{"formula": "C6H8N3O5Re", "sg": "P-1", "case": "pressurized to 6 GPa", "observed": "C6H8N3O5Re (P-1) at ambient pressure: volume 10.56 Å³/atom (292 K, diffraction)", "xc": "r2SCAN+D3(BJ)", "average volume per atom [A^3/atom]": 8.3}
{"formula": "Cd3P2O8", "sg": "P-1", "case": "at the lattice parameters of Cu3P2O8", "xc": "DFT (r2SCAN)", "mean nearest-neighbour distance [Å]": 1.646, "average distance from the Cd site to its 4 nearest neighbors [Å]": 2.200}
{"formula": "Nb3MoRu2", "sg": "P4/mmm", "xc": "MS0", "589 nm reflectivity [%]": 63.29, "refractive index n (λ = 589 nm)": 4.397, "589 nm extinction coefficient": 4.333, "refractive index n (λ = 193 nm)": 0.980, "193 nm extinction coefficient": 3.158}
{"formula": "IrAlF6", "sg": "R-3", "xc": "DFT (r2SCAN)", "elastic stiffness c33 [GPa]": 119.3, "elastic stiffness c44 [GPa]": 79.76, "Poisson's ratio (Hill)": 0.187, "longitudinal wave velocity of the polycrystalline aggregate [km s⁻¹]": 4.304, "transverse wave speed cT in a polycrystalline solid [km s⁻¹]": 2.671, "Debye characteristic temperature from elastic data [K]": 390.8}
{"formula": "Cu2SnS2Se", "sg": "Cmc2_1", "xc": "PET-OMAD-S+D3(BJ) (machine-learned potential)", "frequency of the lowest Γ-point optical mode (negative values denote imaginary frequencies) [cm^-1]": 38.45}
{"formula": "6H-Ba4Ta2O9", "sg": "P6_3/m", "xc": "DFT (r2SCAN)", "theoretical lowest direct bandgap [eV]": 4.592}
{"formula": "W2MoVTe8", "sg": "P3m1", "xc": "r2SCAN+rVV10", "average volume per atom [A^3/atom]": 25.9}
{"formula": "Pb3Nb2TiO9", "sg": "P-3m1", "xc": "optB86b-vdW", "average DOS within approximately ±0.4 eV of the Fermi level [states/eV per atom]": 0.320}